Calculated properties

CHGNet 0.3.0 (machine-learned potential) run on orthorhombic FeGe2 (iron digermanide) (space group Fmmm), under biaxial strain of -2% in the (001) plane finished: volume per atom = 14.3 Å^3/atom
r²SCAN run on tetragonal HfVCN (space group I-4m2) finished: volume per atom = 10.6 Å^3/atom
r²SCAN run on tetragonal indium gallium aluminum antimonide (InGaAl2Sb4) (space group P-4m2) finished: volume per atom = 30.7 Å^3/atom
GFN1-xTB (tight binding) run on titanium dioxide(B) (space group C2/m) finished: volume per atom = 10.6 Å^3/atom; vs measured: TiO2 (P42/mnm): volume = 10.40 Å³/atom (diffraction)
SevenNet-0 (machine-learned potential) run on orthorhombic magnesium zinc oxide (Mg5ZnO6) (space group Cmmm), under 12 GPa pressure finished: volume per atom = 9.1 Å^3/atom
GGA-PBEsol run on trigonal CSi7 (space group P3m1), under 6 GPa pressure finished: volume per atom = 16.5 Å^3/atom
PET-MAD-S 1.6 (machine-learned potential) run on Mg2BVO6 (space group R3), -4.5% uniaxial strain along [11-20] finished: volume per atom = 9.3 Å^3/atom
PET-OMat-S (machine-learned potential) run on BaLa2Zr (space group P-6m2) finished: volume per atom = 36.3 Å^3/atom
GGA-PBEsol run on Li2TaNbO6 (space group R-3) finished: volume per atom = 10.7 Å^3/atom
PET-OMAD-S (machine-learned potential) run on Pb2ZrHfO6 (space group R3m), -0.8% uniaxial strain along [0001] finished: volume per atom = 14.3 Å^3/atom
GGA-PBEsol run on monoclinic InAlO2Se (space group P2/m), under 10 GPa pressure finished: volume per atom = 13.7 Å^3/atom
PET-OMAD-S+D3(BJ) (machine-learned potential) run on trigonal Cd3SeTe2 (space group P3m1) finished: volume per atom = 31.0 Å^3/atom
GGA-PBEsol run on orthorhombic barium zirconium telluride (BaZrTe3) (space group Pnma) finished: volume per atom = 32.0 Å^3/atom
GGA-PBEsol run on tetragonal tungsten disilicide, under biaxial strain of -3.6% in the (001) plane finished: volume per atom = 12.6 Å^3/atom; vs measured: unstrained WSi2 (I4/mmm): volume = 13.48 Å³/atom (diffraction)
GGA-PBEsol run on tetragonal lead hafnium titanium oxide (Pb2HfTiO6) (space group P4/mmm) finished: volume per atom = 13.0 Å^3/atom
r²SCAN run on tetragonal tin strontium hafnium oxide (SnSrHf2O6) (space group P4/mmm) finished: volume per atom = 13.8 Å^3/atom
GGA-PBEsol run on cubic HgO (mercuric oxide) (space group F-43m) finished: volume per atom = 17.7 Å^3/atom; vs measured: HgO (Imm2): volume = 16.13 Å³/atom (diffraction)
GGA-PBE run on monoclinic scandium aluminum oxide (ScAl3O6) (space group Cm), under biaxial strain of +1% in the (100) plane finished: volume per atom = 10.1 Å^3/atom
PET-OMat-S (machine-learned potential) run on tetragonal Fe-Ni compound Fe3Ni2 (space group P4/mmm), under biaxial strain of -2% in the (001) plane finished: volume per atom = 11.1 Å^3/atom
vdW-DF-cx run on hexagonal In2NP (space group P-6m2) finished: volume per atom = 24.2 Å^3/atom
GGA-PBE run on ZrSi3O8 (space group P3), +1.6% uniaxial strain along [0001] finished: volume per atom = 19.3 Å^3/atom
MACE-MPA-0 (machine-learned potential) run on orthorhombic Ti4CN3 (space group Cmmm), [001] axis strained uniaxially by -0.8% finished: volume per atom = 9.6 Å^3/atom
PBE+D3(BJ) run on Al4S3Se3 (space group P2/m), -1.5% uniaxial strain along [100] finished: volume per atom = 19.6 Å^3/atom
PBE+U run on orthorhombic europium nickel phosphide (Eu2NiP3) (space group Pnma) finished: volume per atom = 21.4 Å^3/atom
MACE-MPA-0 (machine-learned potential) run on rhombohedral ordered Cd0.5Zn0.5O (space group R3m) finished: volume per atom = 14.6 Å^3/atom
GGA-PBEsol run on ErYAg6 (space group R-3m) finished: volume per atom = 19.6 Å^3/atom
PBE+D3 run on tetragonal LiInO2 (lithium indium oxide) (space group I4_1/amd), under biaxial strain of -3.6% in the (001) plane finished: volume per atom = 11.3 Å^3/atom
PET-OMAD-S (machine-learned potential) run on D023-Ga3Zr (space group I4/mmm) finished: volume per atom = 16.7 Å^3/atom
GGA-PBE run on tetragonal GeSc2Te4 (space group I-4m2) finished: volume per atom = 29.2 Å^3/atom
PET-OMAD-S (machine-learned potential) run on trigonal chromium oxide (Cr3O) (space group P-31c) finished: volume per atom = 9.9 Å^3/atom
PET-OMat-S (machine-learned potential) run on V6CoNi (space group Pm-3), +2% uniaxial strain along [001] finished: volume per atom = 12.8 Å^3/atom
PBE+U run on tetragonal VCa2O3F (space group P4/nmm) finished: volume per atom = 13.3 Å^3/atom